Calculated properties

HSE06 predicts that C6H8CoO4 in C2/c has a high-frequency relative permittivity of 2.59, an optical refractive index of 1.61, a linear birefringence of 0.075, a reflectivity below the band gap of 0.054 and an electronic polarizability of 13.9 Å³ per formula unit.

HSE06 gives AgGaSe2 in P-4m2 a high-frequency relative permittivity of 7.06, an optical refractive index of 2.66, a linear birefringence of 0.041, a reflectivity below the band gap of 0.205 and an electronic polarizability of 15.6 Å³ per formula unit. Experimentally, AgGaSe2 (I-42d) has an electronic permittivity of 6.8 (298 K) and a size of the birefringence of 0.033 (at 10600 nm). Experimentally, AgGaSe2 (chalcopyrite, I-42d) has a refractive index of 2.57.

HSE06 gives NiGeF6 in P-31c a high-frequency relative permittivity of 2.27, an optical refractive index of 1.51, a linear birefringence of 0.017, a reflectivity below the band gap of 0.041 and an electronic polarizability of 6.29 Å³ per formula unit.

r2SCAN gives SrAgAlF6 in P-31c (remark: has imaginary modes) a high-frequency relative permittivity of 2.16, an optical refractive index of 1.47, a linear birefringence of 0.036, a reflectivity below the band gap of 0.036, an electronic polarizability of 8.77 Å³ per formula unit and a highest polar LO phonon frequency of 647 1/cm.

r2SCAN gives HfTiO4 in I41/a a high-frequency relative permittivity of 5.32, an ionic dielectric constant of 22.8, an optical refractive index of 2.31, a linear birefringence of 0.180, a reflectivity below the band gap of 0.156 and an electronic polarizability of 8.97 Å³ per formula unit. In experiments on HfTiO4 (orthorhombic, Pbcn), the refractive index is 2.2 (film, at 550 nm, annealed, XPS Hf:Ti 0.38:0.62).

r2SCAN+U and HSE06 predicts that delafossite CuCrO2 has a high-frequency relative permittivity of 5.64, an ionic dielectric constant of 2.85, an optical refractive index of 2.37, a linear birefringence of 0.269, a reflectivity below the band gap of 0.166 and an electronic polarizability of 6.32 Å³ per formula unit.

HSE06 gives Rb3BS3 in P21/c a high-frequency relative permittivity of 3.14, an optical refractive index of 1.77, a linear birefringence of 0.071, a reflectivity below the band gap of 0.078 and an electronic polarizability of 20.2 Å³ per formula unit.

r2SCAN and r2SCAN+rVV10 predicts that Ca2MgSb2 in Cmc21 has a high-frequency relative permittivity of 9.24, an ionic dielectric constant of 7.52, an optical refractive index of 3.04, a linear birefringence of 0.052, a reflectivity below the band gap of 0.255 and an electronic polarizability of 25.9 Å³ per formula unit.

r2SCAN gives zircon-type TbAsO4 a high-frequency relative permittivity of 3.36, an ionic dielectric constant of 5.79, an optical refractive index of 1.83, a linear birefringence of 0.114, a reflectivity below the band gap of 0.086 and an electronic polarizability of 8.34 Å³ per formula unit.

r2SCAN and r2SCAN+rVV10 gives Pb3SnTe4 in Pmn21 (remark: has imaginary modes) a high-frequency relative permittivity of 14.5, an optical refractive index of 3.80, a linear birefringence of 1.462, a reflectivity below the band gap of 0.341, an electronic polarizability of 61.9 Å³ per formula unit and a highest polar LO phonon frequency of 144 1/cm. Experiment gives Sn0.25Pb0.75Te (alloy, Fm-3m) an electronic permittivity of 38 (film, 300 K, infrared reflectivity).

r2SCAN predicts that Sr2PtO3 in Immm (remark: has imaginary modes) has a high-frequency relative permittivity of 5.07, an optical refractive index of 2.25, a linear birefringence of 0.103, a reflectivity below the band gap of 0.148, an electronic polarizability of 12.6 Å³ per formula unit and a highest polar LO phonon frequency of 762 1/cm.

r2SCAN predicts that CuNbF6 in R-3 has a high-frequency relative permittivity of 6.19, an ionic dielectric constant of 4.69, an optical refractive index of 2.49, a linear birefringence of 0.178, a reflectivity below the band gap of 0.182 and an electronic polarizability of 16.6 Å³ per formula unit.

r2SCAN and HSE06 predicts that double perovskite Sr2CaIrO6 has a high-frequency relative permittivity of 4.74, an ionic dielectric constant of 11.5, an optical refractive index of 2.18, a linear birefringence of 0.042, a reflectivity below the band gap of 0.137 and an electronic polarizability of 18.2 Å³ per formula unit.

r2SCAN+U and HSE06 gives MnInGaF6 in P312 a high-frequency relative permittivity of 2.43, an ionic dielectric constant of 9.70, an optical refractive index of 1.56, a linear birefringence of 0.001, a reflectivity below the band gap of 0.048 and an electronic polarizability of 11.5 Å³ per formula unit.

HSE06 gives Sr2Hf3S8 in C2/m a high-frequency relative permittivity of 5.37, an optical refractive index of 2.32, a linear birefringence of 0.274, a reflectivity below the band gap of 0.158 and an electronic polarizability of 46.4 Å³ per formula unit.

HSE06 gives Al6(BO3)5F3 in P63/m a high-frequency relative permittivity of 2.65, an optical refractive index of 1.63, a linear birefringence of 0.007, a reflectivity below the band gap of 0.057 and an electronic polarizability of 22.0 Å³ per formula unit. As measured, it has a refractive index of 1.64 (jeremejevite, at 589 nm, mean index) and a size of the birefringence of 0.008 (jeremejevite, at 589 nm).

HSE06 gives PdAsO4 in Cm a high-frequency relative permittivity of 7.19, an optical refractive index of 2.68, a linear birefringence of 0.584, a reflectivity below the band gap of 0.209 and an electronic polarizability of 10.6 Å³ per formula unit.

HSE06 predicts that Zn2PtO4 in P4322 has a high-frequency relative permittivity of 4.85, an optical refractive index of 2.20, a linear birefringence of 0.011, a reflectivity below the band gap of 0.141 and an electronic polarizability of 10.5 Å³ per formula unit.

r2SCAN+U and HSE06 gives β-quartz-type FePO4 (remark: has imaginary modes) a high-frequency relative permittivity of 2.78, an optical refractive index of 1.67, a linear birefringence of 0.025, a reflectivity below the band gap of 0.063, an electronic polarizability of 8.57 Å³ per formula unit and a highest polar LO phonon frequency of 1211 1/cm. As measured, FePO4 (phase not stated) has a refractive index of 1.75 (at 589 nm, middle principal value).

r2SCAN gives double perovskite Ca2InSbO6 a high-frequency relative permittivity of 3.90, an ionic dielectric constant of 12.0, an optical refractive index of 1.97, a linear birefringence of 0.014, a reflectivity below the band gap of 0.107 and an electronic polarizability of 14.6 Å³ per formula unit.

r2SCAN+rVV10 and HSE06 predicts that C18H32MnN2O8P2 in P-1 has a high-frequency relative permittivity of 2.59, an ionic dielectric constant of 1.13, an optical refractive index of 1.61, a linear birefringence of 0.189, a reflectivity below the band gap of 0.054 and an electronic polarizability of 46.1 Å³ per formula unit.

r2SCAN and r2SCAN+rVV10 gives Cs3BS3 in P21/c a high-frequency relative permittivity of 3.43, an ionic dielectric constant of 3.88, an optical refractive index of 1.85, a linear birefringence of 0.056, a reflectivity below the band gap of 0.089 and an electronic polarizability of 24.3 Å³ per formula unit.

r2SCAN gives half-Heusler TaRuSb a high-frequency relative permittivity of 17.6, an ionic dielectric constant of 12.0, an optical refractive index of 4.20, a linear birefringence of 0.000, a reflectivity below the band gap of 0.379 and an electronic polarizability of 11.8 Å³ per formula unit.

HSE06 predicts that TaIrGe in F-43m has a high-frequency relative permittivity of 15.2, an optical refractive index of 3.90, a linear birefringence of 0.000, a reflectivity below the band gap of 0.351 and an electronic polarizability of 10.6 Å³ per formula unit.